formula & space group & case & experiment & functional & remark & result \\
\hline
GaB5N3P3 & Cm & - & - & DFT (PBEsol) & - & atomic volume 9.7 Å^3/atom \\
Ag3NbS2Se2 & Cmm2 & - & - & DFT (PBEsol) & - & K0 28 GPa \\
Al5P2Bi3 & Imm2 & - & - & HSE06 hybrid DFT & - & computed lowest direct band-gap energy E_dir 0.523 eV \\
B6P2AsSb3 & P3m1 & - & - & SevenNet-l3i5 (machine-learned potential) & without LO-TO splitting & highest phonon wavenumber at q = 0 (without LO–TO splitting) 749 1/cm \\
Ti5Ni6Al & Immm & - & - & MACE-MPA-0 (machine-learned potential) & - & K0 139 GPa \\
MnAl & Pm-3m & -0.5% (110) biaxial strain & unstrained MnAl (τ, P4/mmm): ordered moment 1.94 μB (for Mn) & r2SCAN meta-GGA & - & electronic density of states near the Fermi level (within about 0.2 eV) 0.516 states/eV per atom; mean carrier speed at the Fermi energy 5.571 10⁵ m/s; degree of spin polarisation around EF -37.87 %; largest on-site spin moment 3.308 μB; strain-induced change in total energy 0.549 meV atom⁻¹; average in-plane normal stress (+ tensile, − compressive) -1.395 GPa \\
Nb3WMo4 & P4/mmm & - & - & HSE06 hybrid DFT & - & K0 253 GPa \\
InSb & P-6m2 & - & - & HISS+SOC & - & electronic density of states near the Fermi level (within about 0.2 eV) 0.416 states/eV per atom; mean carrier speed at the Fermi energy 12.88 10⁵ m/s \\
Ba4SbAsBr2 & I-4m2 & - & - & HSE06 hybrid DFT & - & computed energy gap 1.19 eV \\
brannerite-type ZnV2O6 & C2/m & -3% biaxial strain in the (010) plane & unstrained ZnV2O6 (C2/m): smallest direct gap 2.6 eV (powder, diffuse reflectance) & GLLB-SC & - & computed lowest direct band-gap energy E_dir 3.441 eV \\
Al2B3N3As2 & R3m & - & - & rev-vdW-DF2 & - & enthalpy of formation -0.32 eV atom⁻¹ \\
CoRh & Pnma & - & - & PET-OMat-S (machine-learned potential) & without LO-TO splitting & highest phonon wavenumber at q = 0 (without LO–TO splitting) 242 1/cm \\
LiAgAl2Se4 & I-4 & fixed LiAgGa2Se4 cell & - & HSE06 hybrid DFT & - & average nearest-neighbour interatomic distance 2.460 Å; mean Al-site bond distance (CN = 4) 2.403 Å \\
Mo4GaTe4Se4 & F-43m & +1.5% (001) biaxial strain & - & TM & doubtful: the smearing may have much effect on the result & magnetization M 0.07 μB per atom \\
CsLiHgTe2 & I-4m2 & - & - & DFT (PBEsol) & doubtful & one-third of the trace of the high-frequency dielectric tensor 7.788; polarization-averaged long-wavelength refractive index 2.791 \\
NbFeSb & P63mc & - & - & SevenNet-0 (machine-learned potential) & without LO-TO splitting & highest phonon wavenumber at q = 0 (without LO–TO splitting) 230 1/cm \\
CsCrSO6 & P312 & - & - & PET-OMat-S (machine-learned potential) & - & isotropic shear modulus μ (Hill approximation) 21.36 GPa; Young's modulus E in the Hill approximation 57.19 GPa; elastic constant C11 150.4 GPa; elastic constant C12 95.34 GPa; elastic constant C13 16.21 GPa; elastic constant C33 63.97 GPa \\
Ti4O5 & I4/m & uniaxial strain ε = +1% along [001] & - & DFT (PBEsol) & - & atomic volume 9.9 Å^3/atom \\
Li4RhO4 & I4/m & - & - & HSE06 hybrid DFT & - & atomic volume 10.4 Å^3/atom \\
Y5AgIn4 & P4/mmm & - & - & HSE06 hybrid DFT & - & computed energy gap 0.00 eV \\
D022 TaPd3 & I4/mmm & - & - & PET-OMAD-S (machine-learned potential) & - & K0 221 GPa \\
CsNaO2 & C2/c & - & - & evGW0@r2SCAN & - & computed energy gap 4.44 eV \\
beta-CsSnBr3 & - & -1.5% (001) biaxial strain & - & MGGAC & - & computed energy gap 1.01 eV \\
W2MoS4Te2 & Cm & uniaxial strain ε = -2% along [010] & - & r2SCAN+D3(BJ) & - & cell parameter a 17.07 Å; b lattice parameter 3.223 Å; c-axis lattice parameter 6.834 Å; ρ_calc 7.761 g/cc; average nearest-neighbour interatomic distance 2.470 Å; shortest Te nearest-neighbour distance 2.699 Å \\
C30H36Br2N2O4 & P-1 & at a pressure of 0.5 GPa & C30H36Br2N2O4 (P-1) at ambient pressure: volume 9.52 Å³/atom (153 K, diffraction) & rVV10 & doubtful: the cell isn't fully relaxed & atomic volume 8.9 Å^3/atom \\
Mg5HgS4Se2 & P3m1 & - & - & SevenNet-0 (machine-learned potential) & - & atomic volume 25.0 Å^3/atom \\
La2MoO6 & I-42m & - & - & PBEsol+SOC & doubtful & reciprocal of the direction-averaged inverse hole effective mass 2.127 m_0 \\
MnNi6Zn & P-6m2 & uniaxial strain ε = -2.4% along [1-100] & - & OFR2 & - & electronic density of states near the Fermi level (within about 0.2 eV) 0.849 states/eV per atom; degree of spin polarisation around EF -44.36 %; largest on-site spin moment 3.358 μB \\
IrCo2NiAl4 & R-3m & - & - & HISS & - & atomic volume 12.4 Å^3/atom \\
MnCo5Al4 & P4/mmm & at a pressure of 5 GPa & - & PBEsol+DMFT & - & largest lasting magnetic moment of any d shell in the paramagnetic regime 3.165 μB; largest instantaneous d-electron local moment 3.405 μB \\
Ti4InGaC2 & R-3m & - & - & DFT (PBEsol) & without LO-TO splitting & highest phonon wavenumber at q = 0 (without LO–TO splitting) 655 1/cm \\
SC16 AlAs & - & fixed GaAs cell & unstrained AlAs (F-43m): shear modulus 42.4 GPa, Young's modulus 116 GPa & DFT (PBEsol) & - & reciprocal of the direction-averaged inverse hole effective mass 0.115 m_0; isotropic shear modulus μ (Hill approximation) 42.44 GPa; Young's modulus E in the Hill approximation 106.9 GPa; elastic constant C11 127.3 GPa; elastic constant C12 47.48 GPa \\